{"compound": "ordered NbMoS0.5Se3.5", "space_group": "P3m1, No. 156", "method": "LDA", "volume [Å^3/atom]": 20.0}
{"compound": "HfZrTiO6", "space_group": "P3m1, No. 156", "method": "PW91", "theoretical band-gap energy [eV]": 1.99}
{"compound": "LaSn2", "space_group": "Cmce, No. 64", "method": "revTPSS", "theoretical band-gap energy [eV]": 0.00}
{"compound": "phosphorus pentafluoride", "space_group": "P6_3/mmc, No. 194", "system": "applied [1-100]–[0001] shear of +2.25%", "method": "GLLB-SC", "CBM effective mass [m_e]": 0.86}
{"compound": "Pd8In3Bi", "space_group": "P-6m2, No. 187", "method": "GGA-PBE", "E_form [eV/atom]": -0.40}
{"compound": "YPd3Ge", "space_group": "P4mm, No. 99", "method": "GGA-PBE", "remark": "without LO-TO splitting", "maximum zone-center phonon frequency (no LO-TO splitting) [1/cm]": 280}
{"compound": "CrTiN2", "space_group": "P4/mmm", "method": "SevenNet-l3i5 (machine-learned potential)", "compression modulus [GPa]": 218}
{"compound": "Li4Sb3Br3", "space_group": "Cm", "method": "GGA-PBEsol", "E_form [eV/atom]": -0.84}
{"compound": "wurtzite AlN", "space_group": "P63mc", "system": "+0.5% uniaxial strain along [0001]", "method": "HSE06@PBE", "theoretical direct band gap [eV]": 5.539, "experiment": "unstrained AlN (wurtzite, P63mc): band gap = 6.2 eV (300 K, direct)"}
{"compound": "LiSr3IrO6", "space_group": "R-3c", "system": "-0.5% biaxial strain in the (0001) plane", "method": "CHGNet 0.3.0 (machine-learned potential)", "E(ε) − E(0) [meV per atom]": 0.335, "average of the two in-plane principal stresses (tension taken as positive) [GPa]": -0.793}
{"compound": "D022 Mn3Ga", "space_group": "I4/mmm, No. 139", "method": "rSCAN", "net magnetization [Bohr magnetons per atom]": 0.47, "experiment": "saturation moment per atom = 0.1 μB (D0_22)"}
{"compound": "ZnSn3O4", "system": "2D slab", "method": "PW91", "theoretical direct band gap [eV]": 2.655}
{"compound": "Be3Cd4SeTe6", "space_group": "Cm, No. 8", "method": "GGA-PBEsol", "theoretical direct band gap [eV]": 1.223}
{"compound": "tetragonal SRO", "space_group": "I4/mcm, No. 140", "system": "(110) biaxial strain, ε = +1.5%", "method": "AM05", "electronic DOS in a window of about ±0.2 eV centered on the Fermi energy [states/eV per atom]": 0.580, "electron spin polarization in an energy window around E_F [%]": -15.28, "highest spin magnetic moment among all atomic sites [μ_B]": 1.067, "experiment": "unstrained SrRuO3 (Pnma): ordered moment = 1.4 μB (for Ru, neutron powder diffraction)"}
{"compound": "tin diselenide", "system": "2D slab", "method": "HSE03", "theoretical direct band gap [eV]": 1.603}
{"compound": "Nb2CuAl", "space_group": "Pmmm", "system": "-1% biaxial strain in the (001) plane", "method": "GGA-PBEsol", "volume [Å^3/atom]": 15.3}
{"compound": "HfZrNbS6", "space_group": "P3m1, No. 156", "system": "applied [1-100]–[11-20] shear of +2.4%", "method": "LDA", "electronic DOS in a window of about ±0.2 eV centered on the Fermi energy [states/eV per atom]": 0.293}
{"compound": "Al4TeSe2S", "system": "sheet, +6% biaxial strain in its plane", "method": "LDA", "remark": "doubtful", "IP [eV]": 5.77}
{"compound": "Nb3Pt2Al7", "space_group": "Fmmm, No. 69", "method": "PET-OMat-S (machine-learned potential)", "E_form [eV/atom]": -0.37}
{"compound": "ZrCl", "space_group": "F-43m", "method": "LDA", "volume [Å^3/atom]": 22.3, "experiment": "ZrCl (R-3m): volume = 22.37 Å³/atom (diffraction)"}
{"compound": "SrCuZnGe2", "space_group": "I-4m2, No. 119", "method": "r2SCAN+rVV10", "electronic DOS in a window of about ±0.2 eV centered on the Fermi energy [states/eV per atom]": 0.211}
{"compound": "AlBNAs", "space_group": "P3m1, No. 156", "method": "r²SCAN", "compression modulus [GPa]": 159}
{"compound": "manganese metagermanate", "space_group": "R3c, No. 161", "method": "GGA-PBEsol", "remark": "not the ground state", "E_form [eV/atom]": -1.47}
{"compound": "Ca3LaGe8", "space_group": "P-4m2, No. 115", "method": "PET-OMAD-S (machine-learned potential)", "E_form [eV/atom]": -0.51}